Experimentally, W (Im-3m) has a volume of 15.85 Å³/atom (diffraction). With EAM (force field), we obtain for hcp W a volume of 14.5 Å³/atom.

Calculations on SnSiGe2 (space group Cm, monoclinic) (uniaxially strained by +2% along [100]) with LDA yield a lattice constant a of 21.57 Å, a lattice constant b of 4.075 Å, a lattice constant c of 7.056 Å, a density of 4.993 g/cm³, a mean distance to the nearest neighbour of 2.454 Å and a shortest distance from Sn to its first shell of neighbours of 2.570 Å.

With optB88-vdW, we obtain for Ga2InP3 (space group P3m1, trigonal) (-2.25% biaxial strain in (0001), no Poisson relaxation) a mean electron mass of 0.10 m_e.

With GGA-PBEsol, we obtain for CoAlNi (space group P3m1, trigonal) an energy of formation of -0.14 eV/atom.

With GGA-PBE, we obtain for PdNiSn2 (space group Pmn2_1, orthorhombic) (remark: doubtful: it includes the strain energy of another functional's geometry) an energy of formation of -0.29 eV/atom.

Calculations on GaAlO3 (space group Cm, monoclinic) (biaxially strained by +1.6% in the (001) plane) with GGA-PBE yield an energy relative to the unstrained cell of 5.350 meV/atom and a mean in-plane stress, positive in tension of 5.457 GPa.

Calculations on a sheet of PtTe2 (+2% biaxial strain in its plane) with GLLB-SC yield a calculated smallest direct gap of 1.262 eV.

Calculations on BeZnSeTe (space group P3m1) with WC yield a volume of 22.7 Å³/atom.